DFT results

formula & symmetry & system & theory & remark & result & experimental value \\
\hline
calcium platinum phosphide CaPt$_{3}$P & I4mm & (100) slab, 4.0 Å film & GGA-PBEsol & - & surface energy 1.30 J/m² & - \\
NaAuO2 & P21/m & neutral Au interstitial, 32-atom cell, from the pure elements & MACE-MPA-0 (machine-learned potential) & - & defect formation energy 1.62 eV & - \\
Zr$_{5}$In intermetallic & P-62m & Pb dopant on an In site (PbIn), 1 in 6 & MS-B86bl & doubtful: it includes the strain energy of another functional's geometry & substitution energy 0.22 eV & - \\
ordered W$_{0.5}$Mo$_{0.5}$Ru$_{3}$ & P-3m1 & - & HSE & doubtful: it includes the strain energy of another functional's geometry & energy of formation -0.08 eV per atom & - \\
W$_{8}$Cr intermetallic & I4/mmm & neutral antisite Cr on the W sublattice (CrW) (14-fold site), 27-atom cell & r²SCAN & - & mean outward shift of the defect site's first shell of neighbours -0.018 Å; largest shift of a host atom 0.028 Å & - \\
CdP2 & Pna21 & Te substituting for P (site 2 of 2), 1 in 16 & HSE & - & calculated widest gap near the Fermi level 1.301 eV; calculated gap between filled and empty levels 0.000 eV & undoped CdP2 (phase not stated): band gap = 1.93 eV (approximate) \\
RuRh2 & I4/mmm & (001) surface, 5.7 Å film & r²SCAN & - & mean distance to the nearest neighbour 2.605 Å; distance between the film's outermost nuclei 3.574 Å; shortest distance between two atoms 2.605 Å & - \\
potassium cadmium bromide K$_{4}$CdBr$_{6}$ & R-3c & neutral vacancy on the K sublattice (VK) (6-fold site), 44-atom cell & HSE & - & calculated gap between filled and empty levels 0.000 eV & - \\
YScAg4 & P4/mmm & (110) surface, 10.1 Å film & HSE & - & calculated band gap 0.00 eV & - \\
Zr2NbPd & P4/mmm & (110) surface, 4.7 Å film & HISS & - & work function 3.79 eV & - \\
FeCo3Ni8 & P-31m & Au substituting for Ni (next to 3 Fe and 9 Ni), 1 in 24 & GGA-PBEsol & - & substitution energy 0.70 eV & - \\
potassium hexafluororhodate(IV) & P-3m1 & - & r²SCAN & - & largest spin moment on one atom 0.743 μB & - \\
RbPb2Br5 & Fmmm & Bi substituting for Pb, 1 in 8 & HSE & - & calculated widest gap near the Fermi level 2.882 eV; calculated gap between filled and empty levels 0.000 eV & undoped RbPb2Br5 (I4/mcm): optical gap = 3.42 eV (polarized optical absorption edge) \\
BeCd$_{3}$S$_{2}$Te$_{2}$ & R3m & - & DD-RSH-CAM & - & calculated widest gap near the Fermi level 1.303 eV; calculated gap between filled and empty levels 1.303 eV & - \\
copper disulphide & R-3m & - & r²SCAN & - & lattice constant a 3.655 Å; lattice constant c 13.35 Å & - \\
vanadium hafnium niobium carbide VHf$_{3}$NbC$_{5}$ & Imm2 & (010) slab, 6.7 Å film & MGGAC & - & work function 3.70 eV & - \\
FePtPdNi$_{5}$ intermetallic & Pmmm & neutral vacancy on the Ni sublattice (VNi) (next to 2 Fe, 8 Ni and 2 Pt), 32-atom cell & GGA-PBEsol & - & density of states within about 0.4 eV of the Fermi level 1.227 states/eV per atom; spin polarisation near the Fermi level -48.08 %; net spin moment of the cell 26.37 μB; largest spin moment on one atom 2.968 μB & - \\
silver telluride Ag$_{3}$Te & P6$_{3}$/mmc & (0001) slab, 9.5 Å film & r²SCAN+SOC & - & density of states within about 0.2 eV of the Fermi level 0.238 states/eV per atom & - \\
niobium platinum germanide NbPtGe & P2$_{1}$/m & neutral vacancy on the Pt sublattice (VPt) (next to 4 Ge), 36-atom cell & GGA-PBEsol & - & density of states within about 0.4 eV of the Fermi level 0.609 states/eV per atom & - \\
PdAu2Sn2Sb2 & C2/m & (110) surface, 11.8 Å film & HSE & doubtful: it includes the strain energy of another functional's geometry & surface energy 0.63 J/m² & - \\
NaK$_{2}$SbCl$_{6}$ & R3, no. 146 & radium substitutional on potassium (site 2 of 2), substituted fraction x = 1/8 & r²SCAN & - & lattice constant a 7.602 Å; lattice constant c 17.70 Å; mean distance from the doped site to its 6 nearest neighbours 3.307 Å; change in volume per atom 0.189 % & - \\
alpha-Sn & Fd-3m & Hf substituting for Sn, 1 in 32 & GGA-PBEsol & - & substitution energy 2.17 eV & - \\
AsP & - & sheet & HSE & - & ionization potential 6.32 eV & - \\
Ni3InSn2 & P6/mmm & neutral In vacancy, 36-atom cell & r²SCAN & - & mean outward shift of the defect site's first shell of neighbours 0.045 Å; largest shift of a host atom 0.045 Å & - \\
Ni3C & R-3c & F substituting for C, 1 in 8 & GGA-PBEsol & doubtful: the average over energy may be far from the value at the Fermi level itself, and can even change the other way & density of states within about 0.4 eV of the Fermi level 0.716 states/eV per atom & - \\
MgPd$_{9}$Zn$_{2}$ intermetallic & P4/mmm & - & r²SCAN+SOC & - & density of states within about 0.4 eV of the Fermi level 0.812 states/eV per atom & - \\
SrScCuSeTe$_{2}$ & Cmcm & neutral antisite Cu on the Se sublattice (CuSe), 36-atom cell & GGA-PBEsol & - & mean outward shift of the defect site's first shell of neighbours 0.079 Å; largest shift of a host atom 0.105 Å & - \\
barium lead ruthenium oxide Ba$_{2}$PbRuO$_{6}$ & I4/m & - & PBEsol+DMFT & - & largest lasting moment of a d shell in the paramagnet 2.557 μB; largest instantaneous moment of a d shell 2.850 μB & - \\
indium aluminum antimonide In$_{2}$AlSb$_{3}$ & Pmmn & - & r²SCAN & doubtful: it includes the strain energy of another functional's geometry & energy of formation 0.01 eV per atom & - \\
L12 PdCu3 & Pm-3m & V substituting for Pd, 1 in 8 & GGA-PBEsol & - & substitution energy 1.43 eV & - \\
YSO & Cmce & - & MACE-MPA-0 (machine-learned potential) & - & lowest optical phonon at the zone centre (negative if imaginary) 107.1 cm⁻¹ & - \\
ZrPt$_{6}$Ag intermetallic & P4/mmm & neutral vacancy on the Pt sublattice (VPt) (next to 4 Ag and 8 Pt), 32-atom cell & BEEF-vdW & - & density of states within about 0.4 eV of the Fermi level 0.823 states/eV per atom & - \\